First-principles data

formula	space group	system	functional	remark	result	experiment
chalcopyrite MgSiN2	I-42d	+1% uniaxial strain along [001], other dimensions held	DFT-PBEsol	-	calculated energy band gap 3.36 eV	unstrained MgSiN2 (Pna21): band gap 5.6 eV (X-ray emission and absorption)
trigonal C4Ge2Si3Sn3	P3m1	-	PET-MAD-S 1.6 (machine-learned potential)	doubtful: it includes the strain energy of another functional's geometry	E_form 0.51 eV/atom	-
rhombohedral Li2NbO6V	R3	-	DFT-PBEsol	-	reciprocal of the direction-averaged inverse hole effective mass 2.333 m0	-
orthorhombic FGe2N	Aem2	-	rev-vdW-DF2	-	calculated energy band gap 0.48 eV	-
GeS6TaV	-	ultrathin sheet	DFT-r2SCAN	-	calculated lowest direct band-gap energy E_dir 0.377 eV	-
monoclinic Cl8CsRb	Pc	+1.5% (100) biaxial strain, out-of-plane dimension fixed	HSE06@PBE	-	calculated lowest direct band-gap energy E_dir 3.882 eV	-
rhombohedral LaO6Ru2Sb	R3	-	DFT-PBE	-	average DOS within approximately ±0.2 eV of the Fermi level 0.687 states/eV per atom	-
monoclinic CdMg3O8Zn4	Pm	-	SevenNet-0 (machine-learned potential)	-	volume per atom 12.9 A^3/atom	-
FeCoMnNi	Pmmm	-	DFT-PBEsol	-	D_calc 9.144 g/cm³; average nearest-neighbour interatomic distance 2.442 Å; unit cell dimension a 3.452 Å; lattice parameter b 3.454 Å; cell length c 3.479 Å; Mn-site bond length averaged over the 12 nearest neighbours 2.448 Å	-
hexagonal GaInTe2	P-6m2	-	PBE+D3(BJ)	-	min. optical phonon freq. at Γ (imag. as negative) 20.07 cm⁻¹	-
orthorhombic AlBP2	Pmma	-	DFT (LDA)	-	volume per atom 18.2 A^3/atom	-
LuCdGe	P63/mmc	on the lattice of LuAuGe	AM05	-	average DOS within approximately ±0.2 eV of the Fermi level 0.389 states/eV per atom	-
rhombohedral NiO6ScSr3	R-3c	-	DFT-r2SCAN	-	net magnetic moment μ 0.09 μB/atom	-
tetragonal PSN	P4/mmm	-	DFT (LDA)	-	volume per atom 13.1 A^3/atom	-
Pt4TiSi3	Pm	-	rSCAN	-	average DOS within approximately ±0.2 eV of the Fermi level 0.319 states/eV per atom	-
Si2GeSn	P-4m2	+1% biaxial strain in the (001) plane	DFT (LDA)	without LO-TO splitting	ω_max(Γ) 374 cm⁻¹	-
monoclinic carborundum	Cm	-	AM05	-	E_form 0.41 eV/atom	SiC (cubic, beta, F-43m): formation enthalpy -65.3 kJ/mol (298.15 K)
monoclinic CdMnTe2	Cm	uniaxial strain ∥ [010]: +1.2%	DFT-PBEsol	-	first-shell Mn bond distance (max.) 2.711 Å; mean transverse strain ε_trans -0.444 %	-
cubic AgBiLi2	Fm-3m	-	DFT (LDA)	-	volume per atom 17.2 A^3/atom	AgBiLi2 (F-43m): volume 19.10 Å³/atom (diffraction)
CdNiSe2	R3m	-	PET-OMat-S (machine-learned potential)	-	volume per atom 23.8 A^3/atom	-
GdN	Fm-3m	at 4 GPa	WC	-	net magnetic moment μ 3.50 μB/atom	GdN (Fm-3m) at ambient pressure: saturation moment per atom 3.3 μB (0 K)
monoclinic BST 50/50	Cm	uniaxial strain ∥ [100]: +1%	DFT-PBEsol	-	calculated lowest direct band-gap energy E_dir 2.356 eV	BaSrTi2O6 (alloy, Pm-3m): smallest direct gap 3.96 eV (film, optical transmittance)
trigonal Mo2Se3Te	P3m1	ε_biax = -0.8% in the (0001) plane	PBE+D3(BJ)	-	strain energy Es 1.848 meV/atom; average in-plane normal stress (+ tensile, − compressive) -1.683 GPa	-
trigonal MoPtSe4	P-3m1	-	rev-vdW-DF2	-	unit cell dimension a 3.573 Å; cell length c 11.45 Å; D_calc 7.962 g/cm³; average nearest-neighbour interatomic distance 2.546 Å	-
rock-salt ScN	Fm-3m	-	DFT-PBEsol	-	volume per atom 11.1 A^3/atom	volume 10.94 Å³/atom (diffraction)
tetragonal KNi2Se2	I4/mmm	ε_biax = +1% in the (001) plane	DFT-PBEsol	without LO-TO splitting	ω_max(Γ) 230 cm⁻¹	-
monoclinic Cd5Mg3O8	Pm	-	DFT-PBEsol	-	E_form -1.64 eV/atom	-
cubic caesium bromide	Pm-3m	at the lattice parameters of CsI	PBEsol+D3(BJ)	-	me* 0.32 m0	-
trigonal Ge3S2Se	P-3m1	-	SCAN	doubtful: it includes the strain energy of another functional's geometry	E_form -0.20 eV/atom	-
rhombohedral yttrium orthoscandate	R32	-	DFT-PBE	-	E_form -3.49 eV/atom	-
rhombohedral scandium(III) oxide	R-3c	-	DFT-PBEsol	-	E_form -3.61 eV/atom	Sc2O3 (cubic, Ia-3): formation enthalpy -1909 kJ/mol
BaFeF5	P212121	-	PBE+U	-	unit cell dimension a 5.276 Å; lattice parameter b 5.784 Å; cell length c 14.21 Å	-